| Compound | Space group | Theory | Cell volume per atom [A^3/atom] | measured |
|---|---|---|---|---|
| Zr2Ni2Cu | #127 | r2SCAN | 16 | - |
| Ca5Au4Zn | #123 | r2SCAN | 24 | - |
| AlPS4 | #14 | r2SCAN+rVV10 | 23 | AlPS4 (P222): volume 23.99 Å³/atom (diffraction) |
| CaYNi2Al4 | #38 | r2SCAN | 18 | - |
| Ti5WIn2 | #139 | r2SCAN | 18 | - |
| Sc8CAs3Te4 | #166 | r2SCAN | 22 | - |
| TiRh4Zn3 | P4/mmm | r2SCAN | 14 | - |
| La3Ni3Ga2 | Cmcm | r2SCAN | 21 | - |
| PbH2F6 | #15 | r2SCAN+rVV10 | 11 | - |
| V4Fe5Al | #123 | r2SCAN | 12 | - |
| La2MnNi9 | #123 | r2SCAN | 14 | - |
| Hf2NbIn | #123 | r2SCAN | 21 | - |
| Cs2Ce(PO4)2 | #164 | r2SCAN | 20 | - |
| KAg4F7 | #8 | r2SCAN | 15 | - |
| Ni12CuZn3 | #123 | r2SCAN | 11 | - |
| KMnTeO6 | #149 | r2SCAN | 15 | - |